[DFT (PBEsol)] InGa2P3 (I-4m2, tetragonal): lattice constant a = 3.940 Å, lattice constant c = 16.82 Å, density = 4.416 g/cm³, mean distance to the nearest neighbour = 2.394 Å, shortest distance from In to its first shell of neighbours = 2.513 Å, longest distance from In to its first shell of neighbours = 2.513 Å
[rev-vdW-DF2] Ta2Nb4C3 (P-3m1, trigonal), uniaxially strained by -0.75% along [1-100] (remark: doubtful): density of states within about 0.2 eV of the Fermi level = 0.358 states/eV per atom
[GFN1-xTB (tight binding)] WNbS3Se, sheet: density of states within about 0.2 eV of the Fermi level = 0.748 states/eV per atom
[DFT (PBE)] Ta (Im-3m): bulk modulus = 195 GPa; vs observed: bulk modulus = 193 GPa
[DFT (PBEsol)] TiCoCuPt (P4mm, tetragonal): formation energy = -0.3 eV per atom
[DFT (PBE)] WMo2 (Fmmm, orthorhombic): density = 13.05 g/cm³, mean distance to the nearest neighbour = 2.742 Å, lattice constant a = 3.171 Å, lattice constant b = 4.486 Å, lattice constant c = 13.44 Å, mean distance from the W site to its 8 nearest neighbours = 2.747 Å
[revPBE] InB2N3 (Amm2, orthorhombic): theoretical smallest direct gap = 0.339 eV
[RPBE+D3] TeSe5 (C2, monoclinic), ordered C2 structure with 17% unlike-atom pairs (remark: doubtful: it includes the strain energy of another functional's geometry): energy relative to the C2 order with 33% unlike pairs = 3.243 meV/atom
[DFT (PBEsol)] Zr4In2CN (P-3m1): formation energy = -1.0 eV per atom
[r2SCAN meta-GGA] Ca4Cr3O10 (I4/mmm, tetragonal): largest spin moment on one atom = 2.140 μB
[rev-vdW-DF2] HfSSe (C2/m, monoclinic) (remark: doubtful): electron effective mass = 0.44 electron masses
[PET-OMat-S (machine-learned potential)] YAu4Al8 (I4/mmm, tetragonal): shear modulus (Hill average) = 25.62 GPa, Young's modulus (Hill average) = 70.64 GPa, elastic constant C11 = 179.7 GPa, elastic constant C12 = 75.70 GPa, elastic constant C13 = 64.36 GPa, elastic constant C33 = 123.6 GPa
[r2SCAN meta-GGA] ordered Sn0.2Ge0.1Si0.7 (Imm2, orthorhombic) (remark: doubtful: the gap is so narrow that the bands may be crossed or inverted): theoretical band gap = 0.1 eV
[DFT (PBE)] MoSeTe, free-standing 2D crystal, biaxial strain ε_∥ = +2%: energy relative to the unstrained cell = 9.615 meV/atom, mean in-plane stress, positive in tension = 2.137 N/m
[DFT (PBE)] ordered Ca0.5Sr0.5TiO3 (P4mm, tetragonal): lowest optical phonon at the zone centre (negative if imaginary) = 44.11 cm⁻¹, mean electronic relative permittivity = 5.713, long-wavelength refractive index (mean over directions) = 2.390, birefringence (extraordinary less ordinary index) = -0.137
[DFT (PBE)] γ-Si3N4: volume = 8 Å³ per atom; vs observed: Si3N4 (P63/m): volume = 10.42 Å³/atom (diffraction)